Computed values

Q: What does HSE06 give for C₁₀H₁₈O₆ (No. 14)?
A: The theoretical lowest direct bandgap is 7.00 eV and the theoretical SOC-corrected band gap is 6.73 eV.

Q: What does HSE06 give for Cd1 Cl8 Tl6 (No. 225)?
A: The theoretical lowest direct bandgap is 3.25 eV, the theoretical SOC-corrected band gap is 3.04 eV and the theoretical direct band gap with SOC is 3.04 eV.

Task: estimate the HSE06 result for As2 Na2 Th1 (No. 164).
Answer: theoretical lowest direct bandgap 2.09 eV, theoretical SOC-corrected band gap 1.67 eV and theoretical direct band gap with SOC 2.02 eV

When FeAs2 (Pnnm) is measured, the band gap is 0.22 eV (marcasite/loellingite type, thermal gap, from slope Eg/2kT, intrinsic above 170 K, resistivity vs temperature).
Task: estimate the HSE06 result for FeAs2 (Pnnm).
Answer: theoretical lowest direct bandgap 1.74 eV and theoretical SOC-corrected band gap 1.29 eV

Task: estimate the HSE06 result for PbCe4S8 (C2/m).
Answer: theoretical lowest direct bandgap 1.13 eV

Q: What does r2SCAN give for Cu1 S1 Sc1 Sr1 Te2 (No. 63)?
A: The theoretical lowest direct bandgap is 0.90 eV and the theoretical SOC-corrected band gap is 0.46 eV.

Q: What does HSE06 give for F4 K1 Pd1 (No. 63)?
A: The theoretical lowest direct bandgap is 2.46 eV.

Q: What does GW (G0W0 from r2SCAN) give for Ca1 P4 Sr2 (No. 43)?
A: The theoretical lowest direct bandgap is 1.88 eV, the QP renormalization factor Z_VBM is 0.75, the quasiparticle renormalization factor Z at the CBM is 0.77, the theoretical SOC-corrected band gap is 1.72 eV and the theoretical direct band gap with SOC is 1.88 eV.

Q: What does HSE06 give for LaNb7O12 (P21/c)?
A: The theoretical lowest direct bandgap is 1.21 eV and the theoretical SOC-corrected band gap is 1.21 eV.

Q: What does HSE06 give for AcPSe (I4mm)?
A: The theoretical lowest direct bandgap is 0.64 eV, the theoretical SOC-corrected band gap is 0.62 eV and the theoretical direct band gap with SOC is 0.65 eV.

Task: estimate the HSE06 result for F5 Hg1 Pd1 (No. 15).
Answer: theoretical lowest direct bandgap 2.39 eV

Q: What does GW (G0W0 from r2SCAN) give for K2Sn(OH)6 (R-3)?
A: The theoretical lowest direct bandgap is 7.18 eV, the QP renormalization factor Z_VBM is 0.79, the quasiparticle renormalization factor Z at the CBM is 0.86, the theoretical SOC-corrected band gap is 7.18 eV and the theoretical direct band gap with SOC is 7.18 eV.

Q: What does HSE06 give for Cl8 H2 Mo1 Tl1 (No. 2)?
A: The theoretical lowest direct bandgap is 1.42 eV.

Task: estimate the r2SCAN+rVV10 result for Ag1 Bi1 Ca1 Te3 (No. 11).
Answer: theoretical lowest direct bandgap 1.27 eV and theoretical SOC-corrected band gap 0.32 eV

Task: estimate the HSE06 result for Au1 Be1 Cs1 S2 (No. 67).
Answer: theoretical lowest direct bandgap 2.02 eV, theoretical SOC-corrected band gap 1.82 eV and theoretical direct band gap with SOC 1.83 eV

Task: estimate the HSE06 result for Dy1 O6 Pm2 Rb3 (No. 12) (remark: 4f levels left out).
Answer: theoretical lowest direct bandgap 5.00 eV

Experiment gives Ba2 O5 W1 (Pnma) a band gap of 3.9 eV (powder, UV-vis diffuse reflectance).
Q: What does GW (G0W0 from r2SCAN) give for Ba2 O5 W1 (No. 62)?
A: The theoretical lowest direct bandgap is 4.75 eV, the QP renormalization factor Z_VBM is 0.75, the quasiparticle renormalization factor Z at the CBM is 0.80, the theoretical SOC-corrected band gap is 4.68 eV and the theoretical direct band gap with SOC is 4.72 eV.

Q: What does HSE06 give for C₄H₆N₂O₇SSr (No. 2)?
A: The theoretical lowest direct bandgap is 4.44 eV and the theoretical SOC-corrected band gap is 4.42 eV.

Task: estimate the HSE06 result for I6 In1 Mg1 Sc1 (No. 149).
Answer: theoretical lowest direct bandgap 2.42 eV, theoretical SOC-corrected band gap 2.28 eV and theoretical direct band gap with SOC 2.37 eV

Task: estimate the HSE06 result for Cl3 K7 O2 (No. 139).
Answer: theoretical lowest direct bandgap 2.22 eV and theoretical SOC-corrected band gap 2.22 eV

Q: What does HSE06 give for FrZnAmTe3 (Cmcm)?
A: The theoretical lowest direct bandgap is 0.77 eV.

Q: What does r2SCAN give for F6 Na1 Rb5 (No. 12)?
A: The theoretical lowest direct bandgap is 6.33 eV.

Q: What does HSE06 give for AcP3N6 (Ibam)?
A: The theoretical lowest direct bandgap is 3.05 eV, the theoretical SOC-corrected band gap is 2.79 eV and the theoretical direct band gap with SOC is 3.05 eV.

Task: estimate the HSE06 result for As1 Cs1 H2 (No. 59).
Answer: theoretical lowest direct bandgap 2.55 eV and theoretical SOC-corrected band gap 2.53 eV